formula	space group	case	lab value	theory	V/N [Å3/atom]
AlWTa$_{2}$	P4/mmm	-	-	PET-MAD-S 1.6 (machine-learned potential)	16.7
Cu$_{4}$SmLaMg$_{2}$	P$\bar{6}$m2	superlattice with 1/1 periodicity	-	DFT-PBEsol	19.5
ZnWN2	P63mc	-	-	SOGGA	10.4
HfCaSb$_{2}$	R$\bar{3}$m	-	-	DFT-r2SCAN	28.0
BiAg$_{2}$Ba$_{2}$Sb	P$\bar{3}$m1	superlattice with 2/2 periodicity	-	DFT-PBEsol	31.1
alpha-molybdenum monoboride	-	-	volume = 10.23 Å³/atom (diffraction)	DFT-PBEsol	10.2
Ga$_{2}$Al$_{2}$N$_{2}$PAs	Cm	superlattice with 2/2 periodicity	-	PET-OMat-S (machine-learned potential)	16.0
Cu$_{2}$PtAg	P2/m	superlattice with 3/3 periodicity	-	DFT-r2SCAN	14.1
Ni$_{2}$BC	Amm2	superlattice with 3/3 periodicity	-	DFT-PBEsol	8.0
Ag2InGaO4	P2/m	1 + 1 superlattice	-	DFT-HSE06	13.4
VCoS$_{3}$	P2$_{1}$/m	-	-	DFT-PBEsol	14.3
Al$_{2}$NiMn	P4/mmm	-	-	DFT-PBEsol	12.2